| Compound | Space group | Case | Functional | Computed Eg^dir [eV] | measured |
|---|---|---|---|---|---|
| caesium oxide | R3̄m, rhombohedral | - | HSE06@PBE | 2.340 | smallest direct gap 2.2 eV (powder, 4.2 K, optical absorption) |
| Mg2GeSnO6 | Cc | - | r²SCAN | 2.855 | - |
| rhombohedral BTO | - | -1.5% uniaxial strain along [0001] | GW (G0W0 from PBEsol) | 4.093 | unstrained BaTiO3 (tetragonal, P4mm): smallest direct gap 3.13 eV (single crystal, 298 K, from k^2 extrapolation, optical absorption edge) |
| cadmium sulphide | P6₃/mmc, hexagonal | - | GGA-PBEsol | 0.630 | CdS (wurtzite, P63mc): band gap 2.42 eV (at Γ) |
| Zn₂As₃I | C2/c, monoclinic | -0.75% uniaxial strain along [010] | HSE06@PBE | 1.916 | - |
| Rb₂KNbO₈ | I4̄2m, tetragonal | - | GGA-PBEsol | 2.994 | - |
| rhodochrosite (manganese(II) carbonate) | R3̄c, rhombohedral | - | revPBE | 2.420 | - |
| SnGeSi₂O₈ | P3, trigonal | - | PBE0@PBE | 6.189 | - |
| InScO₃ | C2/m, monoclinic | - | RPBE | 2.638 | - |
| cubic SrTiO3 | Pm-3m | started as Pmmm | GGA-PBEsol | 2.167 | smallest direct gap 3.75 eV (cubic perovskite) |
| H₂CdO₂ | - | two-dimensional crystal | HSE06@PBE | 3.864 | - |
| H2HfWO6 | R-3 | - | GW (G0W0 from PBEsol) | 3.671 | - |